Simulation summary

With hybrid DFT (HSE06), we obtain for rhombohedral La5O9Y [R3] a calculated E_gap of 5.4 eV. Calculations on wurtzite gallium phosphide (shear strain of +3.6% between the [11-20] and [0001] directions) with HSE06@PBE yield a calculated E_gap of 2.0 eV. As measured, GaP (P63mc) has a band gap of 2.19 eV (nanostructure, film, 10 K, photoluminescence excitation). With DFT (LDA), we obtain for hexagonal SeTeW [P-6m2] a calculated E_gap of 0.7 eV. Calculations on tetragonal CaNb2O6Sr [P4/mmm] with DFT-PBEsol yield a calculated E_gap of 0.0 eV.